α-hafnium by PBEsol → bulk modulus 114 GPa; vs expt.: bulk modulus = 109 GPa (hcp, polycrystal, 298 K)
antifluorite lithia by r²SCAN → bulk modulus 85 GPa; vs expt.: bulk modulus = 75 GPa (antifluorite (alpha), powder XRD under pressure)
gamma-germanium(IV) nitride (Fd-3m) by revPBE+D3 → bulk modulus 228 GPa; vs expt.: bulk modulus = 296 GPa (γ)
powellite (calcium molybdate) by PBE → bulk modulus 73 GPa; vs expt.: bulk modulus = 81 GPa (powellite, single crystal, 298 K, adiabatic)
Gd3Ga5O12 (Ia-3d) by vdW-DF2 → bulk modulus 137 GPa; vs expt.: bulk modulus = 171.9 GPa (garnet, single crystal, 298 K, Hill average of single-crystal constants, adiabatic, ultrasonic pulse)
AlB2-type chromium diboride by PBEsol → bulk modulus 276 GPa; vs expt.: bulk modulus = 240.2 GPa (single crystal, 300 K, rectangular parallelepiped resonance)
chalcopyrite-type ZGP by r2SCAN+D4, under hydrostatic pressure → bulk modulus 87 GPa; vs expt.: bulk modulus = 79 GPa (energy-dispersive x-ray diffraction in a diamond anvil cell)
marcasite-type iron diselenide by PBE+U → bulk modulus 55 GPa; vs expt.: bulk modulus = 114.1 GPa (marcasite-type orthorhombic, single crystal, 300 K, single-crystal X-ray microdiffraction in diamond anvil cell)
perovskite potassium trifluorozincate (Pm-3m) by RPBE → bulk modulus 59 GPa; vs expt.: bulk modulus = 79.97 GPa (perovskite, 295 K, adiabatic, ultrasonic pulse)
hexagonal close-packed osmium by r2SCAN+D4 → bulk modulus 437 GPa; vs expt.: bulk modulus = 418 GPa (hcp)
ErPdSb (F-43m) by PBE → bulk modulus 91 GPa
B2 nickel titanium by vdW-DF-cx → bulk modulus 175 GPa; vs expt.: bulk modulus = 140 GPa (B2)